compound	space group	case	theory	result	experiment
NiAs-type CrSb	P63/mmc	-	r2SCAN meta-GGA	average DOS within approximately ±0.2 eV of the Fermi level 0.398 states/eV per atom; average Fermi velocity 5.410 10⁵ m/s; spin polarization near E_F 52.53 %; maximum local spin moment 3.157 Bohr magnetons	ordered moment = 2.7 μB (B8_1 (NiAs type), for Cr, given as 2S, below Neel point, neutron diffraction)
SiGe	P3m1	-	DFT (PBEsol)	mean atomic volume 21.4 Å³ per atom	-
LaGdO2Te	P3m1	-	MACE-MPA-0 (machine-learned potential)	elastic stiffness coefficient c44 52.05 GPa; Poisson's ratio from the Hill-averaged bulk and shear moduli 0.289; longitudinal sound speed in the polycrystalline material 4.489 km s⁻¹; transverse sound velocity v_t of the polycrystalline aggregate 2.446 km s⁻¹; Debye temperature from elastic constants 293.1 K	-
monoclinic Al4CaSi4Sr	P2/m	-	DFT (PBE)	mean atomic volume 22.0 Å³ per atom	-
La2O3	P-4m2	-	r2SCAN meta-GGA	mean atomic volume 18.6 Å³ per atom	La2O3 (Ia-3): volume = 18.62 Å³/atom (diffraction)
trigonal AsB2N	P3m1	-	DFT-LDA	formation energy per atom 0.00 eV per atom	-
chalcopyrite lithium aluminum ditelluride	-	same cell size and shape as LiGaTe2	r2SCAN meta-GGA	⟨d_NN⟩ 2.662 Å; average distance from the Al site to its 4 nearest neighbors 2.627 Å	-
monoclinic In2N4ScY	Cm	under +1.5% shear between [001] and [010]	GLLB-SC	calculated energy gap 2.20 eV	-